Simulation summary

CsNa2SbSeS3 (Cm, no. 8) by DD-PBE0 => theoretical minimum direct energy gap 4.134 eV
B1 ZnSe, biaxial ε∥ = +3%, (001) plane by HSE03 => lowest q = 0 optical phonon frequency ν_opt (minus sign if imaginary) -89.52 1/cm
Li4Sr3SnSiN6 (Cm, no. 8) by DFT (PBEsol) => static dielectric constant 25
HfScAu8Zn2 (P-1, no. 2), under an applied pressure of 3 GPa by DFT (r2SCAN) => lowest q = 0 optical phonon frequency ν_opt (minus sign if imaginary) 42.02 1/cm
TaW2 (Fd-3m, no. 227), in the unit cell of TaV2 by HISS => theoretical band gap 0.0 eV
Mg6Cu2Pd (P-3m1, no. 164) by DFT (r2SCAN) => E_form -0.2 eV/atom
cinnabar HgTe, biaxial ε∥ = +1%, (11-20) plane by DFT (PBEsol) (remark: without LO-TO splitting) => highest Γ-point phonon frequency 164 1/cm; vs experimental value: HgTe (zinc blende, F-43m): highest zone-centre phonon 116 cm⁻¹ (film, 1.5 K, resonant Raman scattering)
tetragonal SiS2 (I-42d), +1.6% biaxial strain in the (100) plane, other dimensions held by sX-LDA => theoretical minimum direct energy gap 3.914 eV
NbVO5 (Pmn21, no. 31) by DFT (PBEsol) => volume per atom 13 Å3/atom
Sr2AuSb (P4/mmm, no. 123) by vdW-DF3-opt2 => D(E) averaged from about 0.2 eV below to about 0.2 eV above EF 0.306 states/eV per atom, Fermi velocity averaged over the Fermi surface 6.297 10⁵ m/s, VRH shear modulus G 22.77 GPa, Young's modulus E in the Hill approximation 57.80 GPa, relative energy E_rel (reference: Fm-3m structure) 79.21 meV/atom, Hill-averaged Poisson ratio 0.269
LaNi2Si2 (I4/mmm) by vdW-DF-cx => volume per atom 16 Å3/atom
Cu2AgSbTe4 (C2/m, no. 12) by DFT (PBEsol) => E_form 0.0 eV/atom
Al4PN3 (Pm-3m, no. 221) by hybrid DFT (HSE06) => volume per atom 10 Å3/atom
Sc6Sn2C (P-3m1) by DFT (PBEsol) (remark: without LO-TO splitting) => highest Γ-point phonon frequency 527 1/cm
Hf2NbSi (P4/mmm, no. 123) by hybrid DFT (HSE06) => D(E) averaged from about 0.2 eV below to about 0.2 eV above EF 0.547 states/eV per atom, Fermi velocity averaged over the Fermi surface 4.355 10⁵ m/s
IrRuSi2 (Pmn21, no. 31) by PBEsol+DMFT => maximum long-time d-shell magnetic moment in the paramagnetic phase 0.055 Bohr magnetons, largest instantaneous d-shell moment m_inst 1.406 Bohr magnetons, m*/m_band 1.060